HfSn2GeO8 (Cm), neutral O vacancy (site 6 of 8), cell size N_atoms = 36
functional: HSE06
calculated largest energy gap near the Fermi level: 2.188 eV
calculated highest occupied to lowest unoccupied eigenvalue gap: 2.188 eV

La2YLuO6 (P21/c), neutral Y-on-Lu antisite, 40-atom cell
functional: r2SCAN+D3(BJ)
calculated largest energy gap near the Fermi level: 4.824 eV
calculated highest occupied to lowest unoccupied eigenvalue gap: 4.824 eV

hexagonal YGaO3 (P6_3cm)
functional: HSE06
calculated largest energy gap near the Fermi level: 4.753 eV
calculated highest occupied to lowest unoccupied eigenvalue gap: 4.753 eV

strontium lead hafnium oxide (SrPbHf2O6) (Imm2), neutral O vacancy (site 2 of 3), cell size N_atoms = 30
functional: ωB97X
remark: doubtful
calculated largest energy gap near the Fermi level: 6.501 eV

ordered Mg0.25Cd0.5Zn0.25Se (P3m1), Br replacing Se (next to 3 Mg and 1 Zn), substitution level 1/16
functional: HSE06
calculated largest energy gap near the Fermi level: 1.667 eV
calculated highest occupied to lowest unoccupied eigenvalue gap: 0.000 eV

cadmium zinc telluride (Cd2ZnTe3) (Pm)
functional: HSE06
calculated largest energy gap near the Fermi level: 1.633 eV
calculated highest occupied to lowest unoccupied eigenvalue gap: 1.633 eV

SnSi9 (I-4), Al substituting for Sn, 1 in 4
functional: HSE06
calculated largest energy gap near the Fermi level: 1.086 eV
calculated highest occupied to lowest unoccupied eigenvalue gap: 0.000 eV

orthorhombic GeS (Pnma), W replacing Ge, substitution level 1/16
functional: HSE06
remark: doubtful: the moment doesn't fit the electron count, so bands are partly filled on this k-mesh
calculated largest energy gap near the Fermi level: 0.790 eV
calculated highest occupied to lowest unoccupied eigenvalue gap: 0.000 eV
total magnetic moment per cell: 2.5 μ_B
largest atomic spin magnetic moment: 2.024 μ_B
observed: undoped GeS (Pnma): band gap 1.59 eV (single crystal, room-temperature absorption)

cadmium mercury telluride (Cd5HgTe6) (P1), Cl replacing Te (site 3 of 3), substitution level 1/18
functional: HSE06
calculated largest energy gap near the Fermi level: 1.096 eV
calculated highest occupied to lowest unoccupied eigenvalue gap: 0.000 eV

delafossite YCuO2 (R-3m), Rh substituting for Cu, 14.3% Rh
functional: DD-RSH-CAM
calculated largest energy gap near the Fermi level: 3.822 eV
calculated highest occupied to lowest unoccupied eigenvalue gap: 3.822 eV
total magnetic moment per cell: 2 μ_B
observed: undoped YCuO2 (phase not stated): optical gap 3.5 eV

double perovskite Ba2ScSbO6
functional: optB86b-vdW
calculated largest energy gap near the Fermi level: 3.533 eV
calculated highest occupied to lowest unoccupied eigenvalue gap: 3.533 eV
observed: band gap 4.2 eV (powder, diffuse reflectance)

potassium sodium iridium hydride (K2NaIrH6) (Fm-3m), Ti replacing Ir, substitution level 1/4
functional: HSE06
remark: doubtful
calculated largest energy gap near the Fermi level: 2.706 eV

ordered PbS0.5Se0.25Te0.25 (P-1), neutral Pb vacancy (next to 3 S and 3 Se), cell size N_atoms = 32
functional: PBEsol
calculated largest energy gap near the Fermi level: 0.561 eV
calculated highest occupied to lowest unoccupied eigenvalue gap: 0.000 eV

ordered Sr0.5Ca0.5S0.5Se0.5 (R3m), neutral Ca vacancy, cell size N_atoms = 28
functional: r2SCAN
remark: doubtful: the moment doesn't fit the electron count, so bands are partly filled on this k-mesh
calculated largest energy gap near the Fermi level: 2.702 eV
calculated highest occupied to lowest unoccupied eigenvalue gap: 0.000 eV

scandium silver gallium sulfide (ScAg2GaS4) (I-4), Pb replacing Ga, substitution level 1/5
functional: HSE06
calculated largest energy gap near the Fermi level: 1.639 eV
calculated highest occupied to lowest unoccupied eigenvalue gap: 0.635 eV
total magnetic moment per cell: 1 μ_B
largest atomic spin magnetic moment: 0.119 μ_B

yttrium scandium indium nitride (YSc4In2N7) (C2/m), Pb replacing Sc (site 2 of 2), substitution level 1/8
functional: HSE06
calculated largest energy gap near the Fermi level: 1.149 eV
calculated highest occupied to lowest unoccupied eigenvalue gap: 0.579 eV
total magnetic moment per cell: 1 μ_B
largest atomic spin magnetic moment: 0.206 μ_B

cadmium indium oxide (CdIn2O4) (I4_1/amd), Mo replacing Cd, substitution level 1/4
functional: HSE06
remark: doubtful: the moment doesn't fit the electron count, so bands are partly filled on this k-mesh
calculated largest energy gap near the Fermi level: 1.872 eV
calculated highest occupied to lowest unoccupied eigenvalue gap: 0.000 eV
total magnetic moment per cell: 2.25 μ_B
largest atomic spin magnetic moment: 1.766 μ_B

thallium copper manganese selenide (TlCuMnSe2) (I-4m2), Al replacing Mn, substitution level 1/5
functional: HSE06
remark: not the ground state; doubtful: the moment doesn't fit the electron count, so bands are partly filled on this k-mesh
calculated largest energy gap near the Fermi level: 1.449 eV
calculated highest occupied to lowest unoccupied eigenvalue gap: 0.000 eV
total magnetic moment per cell: 19.75 μ_B
largest atomic spin magnetic moment: 4.388 μ_B

ordered ZnS0.25Se0.75 (P-43m), Sb replacing S, substitution level 1/4
functional: PBEsol
calculated largest energy gap near the Fermi level: 1.021 eV
calculated highest occupied to lowest unoccupied eigenvalue gap: 0.000 eV

Na2AgSbBr6 (R3), Te replacing Br (site 1 of 2), substitution level 1/24
functional: HSE06
calculated largest energy gap near the Fermi level: 1.653 eV
calculated highest occupied to lowest unoccupied eigenvalue gap: 0.735 eV
total magnetic moment per cell: 1 μ_B
largest atomic spin magnetic moment: 0.483 μ_B

alpha-V2O5, H replacing O (1-fold site), with 10% hydrogen
functional: PBEsol
calculated largest energy gap near the Fermi level: 0.786 eV
calculated highest occupied to lowest unoccupied eigenvalue gap: 0.000 eV
observed: undoped V2O5 (Pmmn): band gap 2.35 eV

InSiTe3 (P-31m)
functional: HSE06+D3(BJ)
calculated largest energy gap near the Fermi level: 0.779 eV
calculated highest occupied to lowest unoccupied eigenvalue gap: 0.779 eV

platinum silver sulfide (Pt2AgS3) (P-3m1), neutral S antisite on the Pt site (6-fold site), cell size N_atoms = 36
functional: HSE06
calculated largest energy gap near the Fermi level: 0.374 eV
calculated highest occupied to lowest unoccupied eigenvalue gap: 0.374 eV

cesium potassium bromide (CsK2Br3) (P-3m1), Cl replacing Br (next to 6 K), substitution level 1/12
functional: PBEsol
calculated largest energy gap near the Fermi level: 4.278 eV
calculated highest occupied to lowest unoccupied eigenvalue gap: 4.278 eV

Cd3PCl3 (Pm)
functional: HSE12+SOC
calculated largest energy gap near the Fermi level: 2.449 eV
calculated highest occupied to lowest unoccupied eigenvalue gap: 2.449 eV
observed: Cd3PCl3 (phase not stated): optical gap 2.7 eV (UV-visible absorption)

PbCd3SSe3 (Pmm2)
functional: CAM-B3LYP
calculated largest energy gap near the Fermi level: 3.886 eV
calculated highest occupied to lowest unoccupied eigenvalue gap: 3.886 eV

V2Si2O7 (C2/m), In replacing Si, substitution level 1/6
functional: HSE06
remark: doubtful: the cell isn't fully relaxed
calculated largest energy gap near the Fermi level: 1.385 eV
calculated highest occupied to lowest unoccupied eigenvalue gap: 0.685 eV
total magnetic moment per cell: 11 μ_B
largest atomic spin magnetic moment: 1.623 μ_B

α-NiMoO4, Cr replacing Ni (site 2 of 2), substitution level 1/4
functional: HSE06
calculated largest energy gap near the Fermi level: 2.947 eV
calculated highest occupied to lowest unoccupied eigenvalue gap: 0.000 eV
total magnetic moment per cell: 8 μ_B
largest atomic spin magnetic moment: 2.753 μ_B
observed: undoped NiMoO4 (C2/m): optical gap 2.81 eV (powder, UV-Vis diffuse reflectance)

scandium indium aluminum nitride (Sc4In2AlN7) (C2/m)
functional: DSH
calculated largest energy gap near the Fermi level: 2.342 eV
calculated highest occupied to lowest unoccupied eigenvalue gap: 2.342 eV

zircon-type LuVO4
functional: HISS
calculated largest energy gap near the Fermi level: 5.388 eV
calculated highest occupied to lowest unoccupied eigenvalue gap: 5.388 eV
observed: band gap 3.76 eV (optical absorption)

gallium sulfide (GaS) (R-3m)
functional: LDA
calculated largest energy gap near the Fermi level: 1.365 eV
calculated highest occupied to lowest unoccupied eigenvalue gap: 1.365 eV
observed: GaS (3-layer polytype, R-3m): band gap 2.55 eV (film, room-temperature photoluminescence)

strontium tin oxide (Sr2SnO4) (Pbam)
functional: HISS
calculated largest energy gap near the Fermi level: 4.981 eV
calculated highest occupied to lowest unoccupied eigenvalue gap: 4.981 eV
observed: Sr2SnO4 (Cmce): optical gap 4.6 eV (roughly, at an unstated temperature, by optical absorption)